Calculated properties

## YScV2O8 [I-4]
GGA-PBEsol results
volume: 11 Å^3/atom

## NaBrF2 [P63/mmc], -1% uniaxial strain along [0001]
r²SCAN results
volume: 18 Å^3/atom

## HfGeO4 [Cmmm], +2% biaxial strain in the (001) plane
MACE-MPA-0 (machine-learned potential) results
volume: 12 Å^3/atom
lab value: unstrained HfGeO4 (I41/a): volume = 10.34 Å³/atom (diffraction)

## CsRhTe2 [R-3m]
BEEF-vdW results
volume: 32 Å^3/atom